DFT results

Calculations on HfZr₂TiN₄ in C2, no. 5 with r²SCAN yield a density of states within about 0.4 eV of the Fermi level of 0.305 states/eV per atom.
With GGA-PBEsol, we obtain for a nanosheet of vanadium tribromide a largest spin moment on one atom of 1.831 μB.
Calculations on SrCaSn₂O₆ in P4/mmm, no. 123 with rigid-ion Morse (force field) yield an elastic constant C44 of 83.08 GPa, a Poisson's ratio (Hill average) of 0.254, a longitudinal speed of sound in a polycrystal of 6.953 km/s, a transverse speed of sound in a polycrystal of 3.994 km/s and an elastic Debye temperature of 558.8 K.
Calculations on FeCo₂NiB₄ in Pm, no. 6 with LDA yield a formation energy of -0.5 eV per atom.
Calculations on SiGe₅N₈ in I4̄, no. 82 (ε_biax = -0.75% in the (001) plane) with GGA-PBEsol yield a volume of 11 Å³ per atom.
With optB88-vdW, we obtain for magnesium metatitanate in P4mm, no. 99 (remark: doubtful) a hole mass (harmonic mean over directions) of 1.367 m_e.
Calculations on YScInN₃ in P3m1, no. 156 with r²SCAN yield a lowest optical phonon at the zone centre (negative if imaginary) of 106.2 cm⁻¹.
With PET-MAD-S 1.6 (machine-learned potential), we obtain for VW₃CN₃ in P3m1, no. 156 a bulk modulus of 315 GPa.
Calculations on WMoTe₄ in P6̄m2, no. 187 with rev-vdW-DF2 yield a bulk modulus of 40 GPa.
With PBE+D3(BJ), we obtain for AuInCl4 in R-3m a theoretical smallest direct gap of 1.645 eV.
With LDA, we obtain for MgZn2O3 in Imm2 (+1.6% biaxial strain in the (001) plane) a theoretical band gap of 1.7 eV. In the lab, MgZn2O3 (alloy, P63mc) shows a band gap of 3.99 eV (film, optical transmission).
With LAK, we obtain for a nanosheet of TiSnF₈ (+1% in-plane biaxial strain) an ionization potential of 11.3 eV.